DFT results

BiSbSe3, sheet
functional: GGA-PBE
electron affinity (EA): 5.10 eV

In2GaP2As [Imm2]
functional: GGA-PBEsol
computed energy band gap: 0.50 eV

In2GaN3 [Pm, no. 6], -2.4% strain applied along the [010] axis
functional: GFN1-xTB (tight binding)
strain energy: 2.794 meV per atom
axial stress under uniaxial loading (tensile positive): -2.392 GPa

Hg3P2 [Pn-3m, no. 224]
functional: SevenNet-0 (machine-learned potential)
V/N: 26.8 A^3/atom

InGa3B2As6 [P3m1, no. 156]
functional: PET-OMAD-S (machine-learned potential)
elastic stiffness constant C44: 34.38 GPa
Hill-averaged Poisson ratio: 0.271
Vickers hardness (empirical model): 6.026 GPa
polycrystalline P-wave velocity: 4.847 km/s
polycrystalline transverse sound velocity: 2.717 km/s
ΘD (elastic): 329.7 K

BeSeO4 [I-4, no. 82]
functional: r²SCAN
density: 3.270 g/cm^3
mean nearest-neighbour (NN) spacing: 1.628 angstrom
length of lattice vector a: 4.660 angstrom
c-axis lattice parameter: 7.108 angstrom
mean bond length between the Se site and its 4 nearest neighbours: 1.641 angstrom

HfSiO4 [I41/amd], +2.25% shear strain between [100] and [001]
functional: GGA-PBE
remark: without LO-TO splitting
maximum zone-center phonon frequency (no LO-TO splitting): 980 1/cm
experiment: unstrained HfSiO4 (I41/amd): highest zone-centre phonon = 1022 cm⁻¹ (powder, Raman spectroscopy)

HfZrTa2O8 [Pmmm, no. 47]
functional: PBE+U
DOS within ~0.4 eV of EF: 0.379 states/eV per atom

Ga5AlAs6 [Cm, no. 8]
functional: GFN1-xTB (tight binding)
remark: without LO-TO splitting
maximum zone-center phonon frequency (no LO-TO splitting): 322 1/cm

rhombohedral BiAlO3 [R3c, no. 161]
functional: LAK
computed energy band gap: 3.61 eV

L11 PtCo [R-3m, no. 166]
functional: WC
magnetization M: 1.08 Bohr magnetons per atom
experiment: PtCo (L1_0, P4/mmm): saturation moment per atom = 0.95 μB (sample only partially ordered, neutron diffraction)

SrGeO3 [R32, no. 155], under 20 GPa pressure
functional: rigid-ion Morse (force field)
remark: without LO-TO splitting
maximum zone-center phonon frequency (no LO-TO splitting): 944 1/cm